Calculations on Ga₃Se₂S in Cm, No. 8 with PBE+D3(BJ) yield a calculated Eg (direct) of 1.024 eV.
Calculations on a 2D sheet of MoSeTe in Pnma, No. 62 (3-layer-thick film) with r2SCAN+D3(BJ) yield a calculated Eg (direct) of 1.259 eV.
With hybrid DFT (HSE06), we obtain for a 2D sheet of B₃P₂N in Cmcm, No. 63 (1-layer) a calculated Eg (direct) of 1.528 eV.
With DFT (LDA), we obtain for scandium aluminum nitride (Sc₅AlN₆) in C2/m, No. 12 (remark: doubtful: the gap is so narrow that the bands may be crossed or inverted) a calculated Eg (direct) of 0.329 eV.
Calculations on a (112̄0)-oriented surface of bismuth antimonide (BiSb) in R3m, No. 160 (6.7 Å thin film) with DFT (PBE) yield a calculated Eg (direct) of 0.589 eV.
With PBE+D4, we obtain for a 2D sheet of GaBiCS in R3m, No. 160 (3-layer-thick film) (remark: doubtful: the gap is so narrow that the bands may be crossed or inverted) a calculated Eg (direct) of 0.173 eV.
With DFT (PBEsol), we obtain for the (010) surface of GeSiO4 in P21/c (8.7 Å film) a calculated Eg (direct) of 2.630 eV.
Calculations on rutile HfO2 in P42/mnm with HSE06@PBE yield a calculated Eg (direct) of 5.699 eV. Experimentally, HfO2 (phase not stated) has a smallest direct gap of 5.9 eV.
With DFT (LDA), we obtain for a (112̄0)-oriented surface of ordered Si₀.₅Ge₀.₂₅Sn₀.₂₅ in R3m, No. 160 (H-terminated 6.1 Å slab) a calculated Eg (direct) of 1.392 eV.
Calculations on a sheet of WMoTe4 in Cm (1 layer) with PBE0@PBE yield a calculated Eg (direct) of 2.337 eV.
With HSE06@PBE, we obtain for a (100)-oriented surface of ordered Rb₀.₅Na₀.₅LiO in Pmn2₁, No. 31 (6.9 Å thin film) a calculated Eg (direct) of 2.818 eV.
Calculations on a (112̄0)-oriented surface of dicesium oxide (Cs₂O) in R3̄m, No. 166 (6.4 Å thin film) with DFT (r2SCAN) yield a calculated Eg (direct) of 0.895 eV. In experiments on bulk Cs2O (R-3m), the smallest direct gap is 2.2 eV (powder, 4.2 K, optical absorption).
Calculations on a (112̄0)-oriented surface of wurtzite carborundum (H-terminated 6.2 Å slab) with HSE06@PBE yield a calculated Eg (direct) of 4.435 eV. Experimentally, bulk SiC (3C, F-43m) has a smallest direct gap of 6.0 eV (298 K).
With HSE06+D3(BJ), we obtain for a (0001)-oriented surface of quartz (silicon(IV) oxide) in P3₁21, No. 152 (12.7 Å thin film) a calculated Eg (direct) of 5.608 eV. Measurements on bulk SiO2 (P42/mnm) find an optical gap of 8.75 eV (single crystal, 290 K, optical absorption threshold).
Calculations on a (100)-oriented surface of sodium scandium zinc nitride (NaScZn₄N₄) in P2/m, No. 10 (5.8 Å thin film) with PBE0 yield a calculated Eg (direct) of 2.549 eV.
With HSEsol, we obtain for SrGeTeS6 in P312 a calculated Eg (direct) of 0.822 eV.
With HSE06@PBE, we obtain for the (11-20) surface of CsLuS2 in R-3m (7.9 Å film) a calculated Eg (direct) of 3.437 eV.
Calculations on a 2D sheet of β-anhydrous magnesium chloride (1-layer) with PBE0 yield a calculated Eg (direct) of 8.114 eV. Measurements on bulk MgCl2 (R-3m) find a band gap of 9.2 eV.
With hybrid DFT (HSE06), we obtain for a (010)-oriented surface of tantalum vanadium oxide (TaVO₅) in P2₁/m, No. 11 (7.4 Å thin film) a calculated Eg (direct) of 3.193 eV.
Calculations on the (110) surface of zinc-blende SiGe in F-43m (5.9 Å film, hydrogen-capped) with PW91 yield a calculated Eg (direct) of 1.546 eV.
Calculations on AuHO₂ in Pmn2₁, No. 31 with r2SCAN+rVV10 yield a calculated Eg (direct) of 1.798 eV.
Calculations on a (010)-oriented surface of Ge₂N₂O in Cmc2₁, No. 36 (5.8 Å thin film) with HSE06@PBE yield a calculated Eg (direct) of 2.700 eV.
With HSE06@PBE, we obtain for the (110) surface of cristobalite-like GeSe2 in I-42d (10.2 Å film) a calculated Eg (direct) of 2.329 eV. Experimentally, bulk GeSe2 (P21/c) has a band gap of 2.5 eV (crystalline).
Calculations on ordered Ge₀.₇₅Si₀.₂₅ in R3m, No. 160 with MS2 yield a calculated Eg (direct) of 0.819 eV.
With PBE0@PBE, we obtain for a (001)-oriented surface of yttrium orthoniobate (YNbO₄) in P2/c, No. 13 (10.5 Å thin film) a calculated Eg (direct) of 6.341 eV. When bulk YNbO4 (C2/c) is measured, the band gap is 4.1 eV.
With r2SCAN+rVV10, we obtain for ordered Sn₀.₅Ge₀.₅S₀.₅Se₀.₅ in R3m, No. 160 a calculated Eg (direct) of 0.406 eV.
With HSE06@PBE, we obtain for a (112̄0)-oriented surface of silver hydrogen difluoride (AgHF₂) in R3̄m, No. 166 (7.4 Å thin film) a calculated Eg (direct) of 3.924 eV.
Calculations on a (010)-oriented surface of hafnium tin oxide (HfSnO₄) in P2₁/m, No. 11 (6.9 Å thin film) with HSE06@PBE yield a calculated Eg (direct) of 4.488 eV.
Calculations on a (001)-oriented surface of strontianite (strontium carbonate) in Pnma, No. 62 (8.5 Å thin film) with PBE+D3 (remark: doubtful) yield a calculated Eg (direct) of 4.322 eV.
Calculations on a (001) film of HfZrO4 (about 8 Å thick ({101} on the underlying tetragonal axes)) with HSE06@PBE yield a calculated Eg (direct) of 5.136 eV.
Calculations on a (110)-oriented surface of boron nitride (BN) in F4̄3m, No. 216 (7.7 Å thin film) with HSE06@PBE yield a calculated Eg (direct) of 4.634 eV. When BN (hexagonal (h-BN), P63/mmc) is measured, the smallest direct gap is 6.4 eV (film, 300 K, photocurrent spectroscopy).
With PBE0@PBE, we obtain for a 2D sheet of ordered SnS₀.₅Se₀.₅ in Pmc2₁, No. 26 (3-layer-thick film) a calculated Eg (direct) of 2.135 eV.